Formula	Symmetry	System	measured	Functional	Remark	Result
In₂GaYN₄	P3m1	-	-	WC	-	calculated band gap 0.42 eV
LuBiAl₂O₆	P4/mmm	-	-	HSE06@PBE	-	calculated lowest direct bandgap 4.544 eV
Ta5CrC6	Cmmm	-	-	WC	-	density of states within about 0.4 eV of the Fermi energy 0.316 states/eV per atom; spin polarisation in the vicinity of the Fermi level 1.58 %; largest atomic spin magnetic moment 1.998 μ_B
SrLaCuO4	I4mm	+1.5% biaxial strain in the (001) plane	-	PET-MAD-S 1.6 (machine-learned potential)	-	mean atomic volume 13.2 Å3/atom
L12 MnPt₃	Pm3̄m	-	ordered moment = 3.6 μB (for Mn, 77 K, neutron diffraction with magnetization)	BLYP	-	density of states within about 0.2 eV of the Fermi energy 0.891 states/eV per atom; average Fermi velocity 3.902 10⁵ m/s; spin polarisation in the vicinity of the Fermi level 11.33 %; largest atomic spin magnetic moment 3.856 μ_B
Bi₃V₃N₈	Pm	ε_[100] = -2.4%, uniaxial	-	GGA-PBE	-	lattice parameter a 7.661 Å; lattice constant b 3.406 Å; unit-cell edge length c 9.429 Å; density 6.391 g/cm^3; average nearest-neighbor distance ⟨dNN⟩ 1.939 Å; shortest Bi nearest-neighbour distance 2.213 Å
Mg₃ScGaO₆	R3m	-	-	GGA-PBEsol	-	electron effective mass 0.47 mₑ
Mn₃Co₂Al₃	P6̄m2	-	-	GGA-PBE	-	mean atomic volume 13.6 Å3/atom
In2Ga2AlAs5	R3m	R3m order with 14% unlike pairs	-	HSE06	doubtful: it includes the strain energy of another functional's geometry	E_rel (reference: R3m ordering, 43% unlike pairs) -0.960 meV atom⁻¹
KLaHf₂O₆	P4/mmm	-	-	GGA-PBE	-	E_f -3.24 eV/atom
Mg₂SnBr₆	-	2D sheet, under an in-plane biaxial strain of -1.6%	-	GGA-PBE	-	ionisation energy 6.26 eV
MoSeTe	P3m1	-1.5% biaxial strain in the (0001) plane	-	PBE+D3(BJ)	-	total energy per atom referenced to zero strain 6.207 meV atom⁻¹; average in-plane stress (tensile positive) -2.997 GPa
Sn₂Si₃C₄Ge	Cm	biaxially strained by +3% in the (001) plane, cell otherwise fixed	-	r²SCAN	-	calculated band gap 0.00 eV
ZrV₂HfSi₄	Pmm2	at 4 GPa	-	WC	-	density of states within about 0.2 eV of the Fermi energy 0.487 states/eV per atom
GaAlB₂N₄	Cm	biaxially strained by -3% in the (100) plane, cell otherwise fixed	-	r²SCAN	-	hole effective mass (harmonic mean over directions) 0.739 mₑ; total energy per atom referenced to zero strain 34.52 meV atom⁻¹; average in-plane stress (tensile positive) -23.07 GPa
ordered Mg₀.₂₅Zn₀.₇₅O	P3m1	ε_[0001] = +1.5%, uniaxial	Mg0.25Zn0.75O (alloy, P63mc): band gap = 3.83 eV (film, optical absorption)	PBEsol0	-	calculated lowest direct bandgap 3.499 eV
GeCrTe₃	-	2D sheet	-	HSE03	-	ionisation energy 5.10 eV
LaCd₂	P6/mmm	-	-	LDA	-	mean atomic volume 24.4 Å3/atom
ordered GaP₀.₅As₀.₅	P3m1	-	-	GGA-PBE	-	electron effective mass 0.16 mₑ
rocksalt CdTe	Fm3̄m	-	CdTe (F-43m): shear modulus = 14.2 GPa, Young's modulus = 36.5 GPa, Poisson's ratio = 0.4	LDA	-	density of states within about 0.2 eV of the Fermi energy 0.427 states/eV per atom; average Fermi velocity 6.097 10⁵ m/s; Hill-averaged shear modulus GH 27.94 GPa; Young's modulus (Voigt–Reuss–Hill average) 73.46 GPa; energy difference ΔE with respect to the wurtzite phase 50.65 meV atom⁻¹; Hill-averaged Poisson ratio 0.315
ordered InP₀.₅As₀.₅	P4̄m2	(110) biaxial strain, ε = +0.8%	-	GFN1-xTB (tight binding)	without LO-TO splitting	top zone-centre optical mode 325 cm-1
MnFe₂Pt₄Co₅	Pmmm	-	-	LDA	-	density of states within about 0.4 eV of the Fermi energy 1.352 states/eV per atom; spin polarisation in the vicinity of the Fermi level 0.51 %; largest atomic spin magnetic moment 2.684 μ_B
Sn₄SSe₂Te	Pm	-	-	rev-vdW-DF2	-	hole effective mass (harmonic mean over directions) 0.494 mₑ
TiCrAlC	P3m1	at 2 GPa	-	GGA-PBE	-	density of states within about 0.4 eV of the Fermi energy 0.615 states/eV per atom
Sc₃P₂	P4/m	biaxially strained by -1.5% in the (001) plane, cell otherwise fixed	-	SevenNet-l3i5 (machine-learned potential)	-	total energy per atom referenced to zero strain 6.422 meV atom⁻¹; average in-plane stress (tensile positive) -3.721 GPa
RuAg	P4/mmm	-	-	GGA-PBEsol	-	density 11.61 g/cm^3; average nearest-neighbor distance ⟨dNN⟩ 2.616 Å; lattice parameter a 2.616 Å; unit-cell edge length c 4.367 Å; average Ag-site bond length (12 nearest neighbors) 2.780 Å
BaTiO3	Pm-3m	on the lattice of PbTiO3	unstrained BaTiO3 (P4mm): Poisson's ratio = 0.3 (ceramic, approximate value), longitudinal speed of sound = 5.3 km/s (piezoelectric transducer material), transverse speed of sound = 3.03 km/s (293 K, sample density 5.5 g/cm3)	GGA-PBEsol	-	Hill-averaged Poisson ratio 0.247; longitudinal acoustic velocity (polycrystalline average) 7.840 km/s; aggregate shear-wave velocity VS 4.546 km/s; Debye characteristic temperature from elastic data 655.2 K
TiSiO₄	F4̄3m	applied [110]–[001] shear of +1.2%	-	PET-MAD-S 1.6 (machine-learned potential)	without LO-TO splitting	top zone-centre optical mode 1057 cm-1
HfZr₂TiN₄	Imm2	(001) biaxial strain, ε = +1.5%	-	PET-MAD-S 1.6 (machine-learned potential)	-	total energy per atom referenced to zero strain 8.827 meV atom⁻¹; average in-plane stress (tensile positive) 8.152 GPa
wurtzite InP	-	-	InP (F-43m): volume = 25.41 Å³/atom (diffraction)	BLYP+D3	-	mean atomic volume 27.3 Å3/atom
KLiH₂S₂	P4̄m2	at 8 GPa	-	GGA-PBEsol	-	mean atomic volume 14.4 Å3/atom
NaLiTa₂O₆	R32	-	-	GGA-PBE	-	calculated lowest direct bandgap 3.115 eV